{"formula": "GeSiC", "sg": "I-4m2", "case": "ε_biax = +3% in the (001) plane, all other strains zero", "xc": "GFN1-xTB (tight binding)", "strain-induced change in total energy [meV per atom]": 24.10, "mean biaxial stress (tension positive) [GPa]": 8.115}
{"formula": "TaTi2SiC4", "sg": "P3m1", "xc": "RPA@r2SCAN", "formation enthalpy [eV atom⁻¹]": -0.10}
{"formula": "PbMn2Cl6", "sg": "P-31m", "case": "+2% uniaxial strain parallel to [0001]", "xc": "DFT (r2SCAN)", "max. atomic spin moment m_s [Bohr magnetons]": 4.526, "strain-induced change in total energy [meV per atom]": 0.722, "uniaxial normal stress (compression negative) [GPa]": 0.499}
{"formula": "CoPd", "sg": "Pmma", "xc": "PBEsol+DMFT", "calculated bandgap energy [eV]": 0.00, "measured": "Pd0.5Co0.5 (alloy): band gap 0 eV (metallic, no gap)"}
{"formula": "CTe2", "sg": "Pbcn", "case": "ε_biax = +1.6% in the (001) plane", "xc": "GW (G0W0@r2SCAN)", "calculated bandgap energy [eV]": 2.54}
{"formula": "NbSn", "sg": "I4/mmm", "case": "+1.6% uniaxial strain along [001], other dimensions held", "xc": "SevenNet-0 (machine-learned potential)", "strain-induced change in total energy [meV per atom]": 3.025, "uniaxial normal stress (compression negative) [GPa]": 2.517}
{"formula": "Cs3KRb2Te6", "sg": "Imm2", "xc": "DFT (r2SCAN)", "calculated bandgap energy [eV]": 0.88}
{"formula": "ordered Mg0.6Hg0.4Se", "sg": "I-4m2", "case": "ε_biax = +1.5% in the (001) plane", "xc": "DFT (PBEsol)", "effective mass of electrons [m_e]": 0.09}
{"formula": "Ba2SnTe3", "sg": "C2/c", "xc": "DFT (r2SCAN)", "remark": "doubtful", "directionally averaged hole effective mass (harmonic mean) [m_e]": 1.306}
{"formula": "MoNi3Ag4", "sg": "R3m", "xc": "N12", "remark": "doubtful: it includes the strain energy of another functional's geometry", "formation enthalpy [eV atom⁻¹]": 0.29}
{"formula": "Ti3Ru3C4", "sg": "P3m1", "xc": "optPBE-vdW", "atomic volume [A^3/atom]": 12.5}
{"formula": "AlRh", "sg": "C2/m", "case": "on the lattice of AlCu", "xc": "SG4", "calculated bandgap energy [eV]": 0.00}
{"formula": "UCoGa", "sg": "P-62m", "case": "+2.4% biaxial strain in the (0001) plane, other dimensions held", "xc": "DFT (PBEsol)", "net magnetic moment μ [μ_B/atom]": 0.38, "measured": "unstrained UCoGa (P-62m): saturation moment per atom 0.2167 μB (spontaneous magnetization)"}
{"formula": "Co4AgFe", "sg": "Pmm2", "xc": "DFT (LDA)", "remark": "without LO-TO splitting", "ω_max(Γ) [cm⁻¹]": 285}
{"formula": "Sc4AsTeSeS", "sg": "P2/m", "xc": "DFT (PBEsol)", "formation enthalpy [eV atom⁻¹]": -1.61}
{"formula": "ZnGaAsS", "sg": "R3m", "case": "ε_biax = -0.8% in the (0001) plane", "xc": "r2SCANh", "calculated bandgap energy [eV]": 1.95}
{"formula": "Cs4Rb4ZnHgBi4", "sg": "C2/m", "case": "pressure: 1.5 GPa", "xc": "DFT (r2SCAN)", "remark": "doubtful", "directionally averaged hole effective mass (harmonic mean) [m_e]": 1.088}
{"formula": "Pt2MoS6", "sg": "C2/m", "xc": "rVV10", "formation enthalpy [eV atom⁻¹]": -0.44}
{"formula": "Nb2MoTe6", "sg": "C2/m", "case": "ε_biax = +1% in the (100) plane", "xc": "DFT (LDA)", "remark": "doubtful", "average DOS within approximately ±0.2 eV of the Fermi level [states/eV per atom]": 0.346}
{"formula": "Ni2GeSi", "sg": "P4/nmm", "xc": "mBEEF", "average DOS within approximately ±0.2 eV of the Fermi level [states/eV per atom]": 0.282}
{"formula": "CuTa2O6", "sg": "P-421m", "xc": "DFT (r2SCAN)", "remark": "doubtful", "directionally averaged hole effective mass (harmonic mean) [m_e]": 3.334}
{"formula": "Fe4Ti3Si", "sg": "Im-3m", "xc": "mBEEF", "average DOS within approximately ±0.2 eV of the Fermi level [states/eV per atom]": 0.094}
{"formula": "CaH2", "sg": "P4_2/mnm", "xc": "B3PW91", "remark": "doubtful: it includes the strain energy of another functional's geometry", "relative energy E_rel (reference: P63/mmc structure) [meV per atom]": 34.25}
{"formula": "ZrO2", "sg": "P42/nmc", "case": "+2.25% shear strain between [001] and [110]", "xc": "hybrid DFT (HSE06)", "remark": "doubtful", "directionally averaged hole effective mass (harmonic mean) [m_e]": 1.478}